Simulation summary

When TiRhCu (No. 15) is calculated with PET-OMat-S (machine-learned potential) (remark: without LO-TO splitting), the highest optical phonon frequency at Γ is 271 cm^-1.
When VInSbF6 (No. 143) (-1% biaxial strain in the (0001) plane) is calculated with rVV10 (remark: without LO-TO splitting), the highest optical phonon frequency at Γ is 396 cm^-1.
When CaAuF5 (No. 2) is calculated with r2SCAN meta-GGA (remark: without LO-TO splitting), the highest optical phonon frequency at Γ is 604 cm^-1.
When HfCoGe2 (No. 129) (+1.5% biaxial strain in the (110) plane) is calculated with DFT (PBEsol) (remark: without LO-TO splitting), the highest optical phonon frequency at Γ is 307 cm^-1.
When InGa2Al3P6 (No. 156) is calculated with DFT (PBEsol) (remark: without LO-TO splitting), the highest optical phonon frequency at Γ is 462 cm^-1.
We ran SevenNet-l3i5 (machine-learned potential) on Co2RhNi3Mg6 (Immm) (remark: without LO-TO splitting) and found that its highest optical phonon frequency at Γ is 314 cm^-1.
We ran DFT (PBEsol) on TaW2Ti2 (I4/mmm) (remark: without LO-TO splitting) and found that its highest optical phonon frequency at Γ is 248 cm^-1.
When MgSnO2 (No. 107) (+1% biaxial strain in the (100) plane) is calculated with HSE06+D3 (remark: without LO-TO splitting), the highest optical phonon frequency at Γ is 595 cm^-1.
We ran DFT (PBEsol) on inverse spinel Mg2TiO4 (Imma) (remark: without LO-TO splitting) and found that its highest optical phonon frequency at Γ is 686 cm^-1. In the lab, Mg2TiO4 (alloy, Fd-3m) shows a highest zone-centre phonon of 728 cm⁻¹ (Raman spectroscopy).
When Cu2CdSiS4 (Pmn21) (+0.75% uniaxial strain along [010]) is calculated with r2SCAN meta-GGA (remark: without LO-TO splitting), the highest optical phonon frequency at Γ is 517 cm^-1.
We ran PET-OMAD-S (machine-learned potential) on In3PS3 (No. 8) (on the lattice of In3AsS3) (remark: without LO-TO splitting) and found that its highest optical phonon frequency at Γ is 339 cm^-1.
When Zr2MoPt (No. 225) is calculated with PET-OMAD-S (machine-learned potential) (remark: without LO-TO splitting), the highest optical phonon frequency at Γ is 201 cm^-1.